Computed values

## Zn₆SnO₈ (Fm-3m, No. 225)
r2SCAN results
magnetization M: 0.00 μ_B/atom

## KNbO₂ (P-62m, No. 189)
HSE06 results
theoretical Eg: 1.85 eV

## MoReP₂ (Pmc2₁, No. 26)
revTPSS results
theoretical Eg: 0.00 eV

## CaLa5Si12ON21 (Cm)
HSE06 results
theoretical Eg: 4.38 eV

## γ-TiAl
r2SCAN results
D_calc: 3.86 g/cm³
energy relative to the most stable decomposition products: -22 meV/atom
atomisation energy per atom: 4.58 eV atom⁻¹
electronic density of states at the Fermi level N(EF): 0.76 per eV per atom
experiment: TiAl (L1_0, P4/mmm): cohesive energy = 4.51 eV per atom; TiAl (γ, L1_0, P4/mmm): density = 3.837 g/cm³

## GdCuHg₇Zn₇Se₈S₈ (Cm, No. 8)
r²SCAN+rVV10 results
shear elastic modulus: 16 GPa
Young's modulus: 45 GPa

## K₃Cu₃Nb₂O₂Te₆ (I2₁3, No. 199)
r2SCAN results
bulk modulus K: 20 GPa

## Pr7O8Te2 (I4mm)
r²SCAN+rVV10 results
mean atomic volume: 21.8 Å³ per atom

## Hf₃GeO₈ (I-42m, No. 121)
r2SCAN results
ε∞: 4.53
lowest optical phonon frequency at Γ: 92 cm^-1
highest phonon frequency at Γ with the non-analytical term correction: 788 cm^-1

## RbNi₁₂CuZn₉Sb₂ (Pmm2, No. 25)
r2SCAN results
bulk modulus K: 87 GPa

## Y₂Be₂SiO₇ (P2₁, No. 4), site: Y1
an estimate of Ce³⁺'s light (PBEsol ΔSCF and a learned potential's force constants, scaled to measurement) results
predicted energy of the 5d–4f luminescence of Ce³⁺: 2.87 eV

## Ca₃N₂ (P-3m1, No. 164)
r2SCAN results
D_calc: 2.88 g/cm³
atomisation energy per atom: 4.04 eV atom⁻¹
experiment: Ca3N2 (Ia-3): density = 2.56 g/cm³ (X-ray density)

## MnFe2Co3 (P-3m1)
r2SCAN results
magnetization M: 2.33 μ_B/atom

## Ni₃MnO₅ (C2/m, No. 12)
r²SCAN+U results
remark: the magnetic order is undecided
magnetization M: 0.33 μ_B/atom

## AlOCl (Pmmn)
HSE06 results
theoretical direct band gap: 7.61 eV

## Ti₂V₉Se₁₆ (P-1, No. 2)
PBEsol results
shear elastic modulus: 54 GPa
Young's modulus: 130 GPa

## La2BiO2 (I4/mmm)
r2SCAN results
shear elastic modulus: 32 GPa
Young's modulus: 82 GPa

## VReFeSi (F-43m, No. 216)
HSE06 results
theoretical direct band gap: 0.93 eV
bandgap calculated with spin–orbit coupling (SOC): 0.51 eV

## ordered Ba₀.₆₂₅Sr₀.₃₇₅CaSi (Pm, No. 6)
HSE06 results
theoretical Eg: 0.68 eV

## TaRu₃ (P-6m2, No. 187)
r2SCAN results
D_calc: 13.68 g/cm³
energy relative to the most stable decomposition products: 310 meV/atom
electronic density of states at the Fermi level N(EF): 0.99 per eV per atom

## ordered Cd₀.₂₅Zn₀.₇₅In₀.₅Al₀.₅AsS (P1, No. 1)
LDA results
shear elastic modulus: 32 GPa
Young's modulus: 83 GPa

## WPd8 (I4/mmm), (100) surface
r2SCAN results
surface energy: 1.91 J/m2

## AuAlTe₂ (I-42d, No. 122), (110) face
r²SCAN+rVV10 results
VBM depth below vacuum: 5.27 eV

## La₄Ir₉B₂ (P-3m1, No. 164), (10-11) face
r²SCAN+rVV10 results
surface energy: 2.17 J/m2